{"compound": "Zr2Mo", "space_group": "Fd-3m", "method": "r²SCAN", "average Bader volume of Zr [Å3]": 18.2, "average Bader volume of Mo [Å3]": 25.3}
{"compound": "Sc2Pd3Ga2", "space_group": "C2/m", "method": "r²SCAN", "average Bader volume of Sc [Å3]": 11.2, "average Bader volume of Pd [Å3]": 21.4, "average Bader volume of Ga [Å3]": 16.6}
{"compound": "CaAg2AlF8", "space_group": "P2/m", "method": "r²SCAN", "density of states effective mass for electrons [m_0]": 10, "effective conduction band density of states (300 K) [cm^-3]": 8.5e+20, "energy difference from the first conduction band to the next with the same spin [eV]": 3.14, "energy of the opposite-spin conduction band minimum above the CBM [eV]": 3.16, "valence-band hole effective mass [m_0]": 14, "valence-band density-of-states effective mass [m_0]": 8.6}
{"compound": "K3Sm2SbTe6", "space_group": "C2/m", "method": "r2SCAN+rVV10", "m_e* [m_0]": 1.40}
{"compound": "intermetallic Ca2InGa", "space_group": "P4/mmm", "method": "r²SCAN", "elastic modulus c11 [GPa]": 55.2, "elastic modulus c12 [GPa]": 31.8, "elastic modulus c13 [GPa]": 32.9, "elastic modulus c33 [GPa]": 53.7, "elastic modulus c44 [GPa]": 42.9, "elastic modulus c66 [GPa]": 41.9}
{"compound": "Y2Ir5InB2 (yttrium iridium indium boride)", "space_group": "P4/mbm", "method": "r²SCAN", "formation energy from the elements [eV/atom]": -0.76}
{"compound": "platinum silicide", "space_group": "P63/mmc", "observed": "PtSi (Pnma): plasma energy = 3.69 eV (film, IR ellipsometry)", "method": "r²SCAN", "unscreened free-carrier plasma energy ħω_p [eV]": 7.57, "minimum unscreened plasma energy over polarizations [eV]": 6.51, "position of the lowest plasmon resonance [eV]": 19.02, "plasmonic FOM (−Re ε/Im ε) at 633 nm": 0.29, "absorptance averaged over the solar spectrum in the opaque limit [%]": 33, "visible transmittance T_vis at a film thickness of 10 nm [%]": 32}
{"compound": "AcHAt2", "space_group": "R3m", "method": "r2SCAN shifted to the HSE06 gap + spin-orbit coupling", "refractive index in the long-wavelength limit": 2.33, "ε_∞": 5.45, "refractive index at 589 nm": 2.48, "long-wavelength refractive-index anisotropy": 0.024, "refractive-index anisotropy at 589 nm": 0.027, "reciprocal dispersive power": 12}
{"compound": "Mg3BN3", "space_group": "P4/mmm", "observed": "Mg3BN3 (hexagonal, Mg3BN3(I), low-pressure phase, P63/mmc): density = 2.4 g/cm³ (calculated from lattice parameters)", "method": "r²SCAN", "G-modulus [GPa]": 59.8, "Young's modulus of elasticity [GPa]": 154, "lateral contraction ratio ν": 0.29, "mass density [g/cm3]": 2.80, "bulk modulus (K) [GPa]": 124, "universal elastic anisotropy index": 2.5}
{"compound": "Y2Sc3S6", "space_group": "C2/m", "method": "r²SCAN", "colour parameter L*": 39, "a* coordinate in CIELAB color space": 30, "CIE b*": 2, "C*_ab": 31}
{"compound": "MgIn2Se4", "space_group": "Fd-3m", "method": "r2SCAN+rVV10", "η_Q(Se)": 0.00}
{"compound": "intermetallic CuAg2Zn3", "space_group": "C2/m", "method": "r²SCAN", "average QTAIM charge of Cu [e]": -0.07, "average QTAIM charge of Ag [e]": -0.20, "average QTAIM charge of Zn [e]": 0.16}
{"compound": "NbW5", "space_group": "Cmmm", "method": "r²SCAN", "formation energy from the elements [eV/atom]": -0.05}
{"compound": "intermetallic Mg6Zn5Al", "space_group": "Cmmm", "method": "r²SCAN", "zinc 3d occupation number per atom": 10, "Zn 3d-band center vs. E_F (occupied states) [eV]": -7.70, "aluminum 3p occupation number per atom": 3.6, "Al 3p-band center vs. E_F (occupied states) [eV]": -3.00}
{"compound": "Sc8Sb3PTe4", "space_group": "R-3m", "method": "r²SCAN", "average volume per atom [Å³ per atom]": 24.7}
{"compound": "intermetallic Ba2SrAg6", "space_group": "P6/mmm", "method": "r²SCAN", "elastic modulus c11 [GPa]": 73.4, "elastic modulus c12 [GPa]": 42.6, "elastic modulus c13 [GPa]": 23.9, "elastic modulus c33 [GPa]": 41.1, "elastic modulus c44 [GPa]": 18.2}